First-principles data

Within r²SCAN, the (001) face of Zr<sub>2</sub>Ag (space group I4/mmm) (slab thickness = 6.0 Å) is found to have a density of electronic states g(E) within roughly 0.2 eV on either side of the Fermi level of 1.649 states/eV per atom. Within r2SCAN+D3(BJ), Si substituting for In (site 3 of 3) in In3GaSe4 (space group P3m1) (16.7% Si) is found to have a length of lattice vector a of 3.946 Å, a unit cell dimension c of 16.47 Å, an average distance from the dopant site to its 4 nearest neighbors of 2.475 Å and a relative change in volume per atom of -2.019 %. Within MACE-MPA-0 (machine-learned potential), InGa3As3Sb (space group Cm) is found to have a polycrystalline shear modulus in the Voigt-Reuss-Hill approximation of 24.87 GPa, an aggregate Young's modulus Y (VRH) of 64.13 GPa, a Poisson's ratio (Hill) of 0.289, a theoretical Vickers hardness (H<sub>v</sub>, empirical model) of 3.755 GPa, a speed of sound (longitudinal, polycrystalline) of 4.016 km/s and a v<sub>t</sub> (polycrystal) of 2.186 km/s. The (100) surface of TiVO4 (space group Cmmm) (6.4 Å film) was studied in LDA, where its net magnetization equals 0.15 Bohr magnetons per atom. The (001) face of simple cubic Ge (slab thickness = 13.5 Å) was studied in RPBE (remark: doubtful: it includes the strain energy of another functional's geometry), where its γ<sub>surf</sub> equals 0.36 J/m2. Experimentally, Ge (Fd-3m) has a surface energy of 1.06 J/m² ({111} implied). A substitutional zirconium impurity at the lithium site in LiGa<sub>3</sub> (space group Pm-3m) (substitution level 1/8) was studied in LDA, where its density of electronic states g(E) within roughly 0.4 eV on either side of the Fermi level equals 0.356 states/eV per atom. A two-dimensional structure of Bi<sub>2</sub>SbAsSeTe<sub>5</sub> (space group Pm) (1L) was studied in LDA, where its CBM depth below vacuum equals 4.77 eV. The (110) face of TiNbRu<sub>2</sub> (space group Fm-3m) (slab thickness = 8.9 Å) was studied in SevenNet-l3i5 (machine-learned potential), where its γ<sub>surf</sub> equals 1.56 J/m2. A sheet of Sb2SeTe2 was studied in HSEsol, where its calculated largest spacing between adjacent energy levels near the Fermi level equals 0.982 eV and its calculated highest occupied to lowest unoccupied eigenvalue gap equals 0.982 eV. Within PBEsol, ordered In<sub>0.5</sub>GaAl<sub>0.5</sub>O<sub>3</sub> (space group Cm) is found to have a length of lattice vector a of 12.24 Å, a lattice constant b of 3.088 Å and a unit cell dimension c of 6.025 Å. Within PET-MAD-S 1.6+D3(BJ) (machine-learned potential), trigonal K<sub>2</sub>GeF<sub>6</sub> is found to have a V/N of 13.6 Å³/atom. Measurements on it find a volume of 14.13 Å³/atom (diffraction). Within PBE, the (11-20) face of Ga<sub>2</sub>AlAs<sub>3</sub> (space group P3m1) (slab thickness = 8.1 Å) is found to have a γ<sub>surf</sub> of 0.60 J/m2. Within PBE, the (100) face of InScO<sub>3</sub> (space group C2/m) (slab thickness = 11.5 Å) is found to have a CBM depth below vacuum of 4.18 eV. Within rev-vdW-DF2, NiClI (space group R3m) is found to have a maximum spin magnetic moment on a single atom of 1.284 Bohr magnetons. Within PBE0@PBE, the (001) surface of α-cristobalite SiO2 (space group P41212) (7.1 Å film) is found to have an IP of 9.82 eV. Measurements on SiO2 (amorphous) find an ionisation energy of 9.4 eV. Within LDA, Ge<sub>2</sub>SbGaTe<sub>2</sub>Se<sub>3</sub> (space group P3m1) (remark: doubtful: it includes the strain energy of another functional's geometry) is found to have a formation energy referenced to the P3m1 phases of Ge<sub>2</sub>SbGaTe<sub>5</sub> and Ge<sub>2</sub>SbGaSe<sub>5</sub> of 17.02 meV per atom. ordered Si<sub>0.5</sub>Ge<sub>0.25</sub>Sn<sub>0.25</sub> (space group Pmm2) was studied in HSE06, where its calculated bandgap energy equals 0.59 eV. Mo<sub>3</sub>RuSi<sub>4</sub> (space group P-6m2) was studied in PET-OMat-S (machine-learned potential), where its E<sub>f</sub> equals -0.37 eV atom⁻¹. Within PW91, the (11-20) surface of Nb2CN (space group P3m1) (4.9 Å film) is found to have an electron work function of 3.93 eV. Within MACE-MPA-0 (machine-learned potential), a substitutional selenium impurity at the tellurium site in 1T-PtTe<sub>2</sub> (substitution level 1/18) (remark: doubtful: it includes the strain energy of another functional's geometry) is found to have a substitutional energy of 0.18 eV. The (111) face of TaRu<sub>3</sub> (space group Pm-3m) (slab thickness = 4.5 Å) was studied in PBEsol, where its density of electronic states g(E) within roughly 0.2 eV on either side of the Fermi level equals 1.191 states/eV per atom. Within HSE06@PBE, a neutral germanium-on-silicon antisite in ordered Ge<sub>0.5</sub>Si<sub>0.5</sub>O<sub>2</sub> (space group Cmmm) (simulation box of 48 atoms) is found to have a calculated largest spacing between adjacent energy levels near the Fermi level of 4.977 eV and a calculated highest occupied to lowest unoccupied eigenvalue gap of 4.977 eV. Within PBE, Pd<sub>6</sub>TeSe<sub>5</sub> (space group R32) (remark: doubtful: it includes the strain energy of another functional's geometry) is found to have an E<sub>f</sub> of -0.21 eV atom⁻¹. Within r²SCAN, the neutral palladium vacancy (11-fold site) in Pd<sub>6</sub>GeSi<sub>2</sub> (space group P31m) (pure-element reservoirs, 27-atom supercell) is found to have a formation enthalpy of 1.43 eV.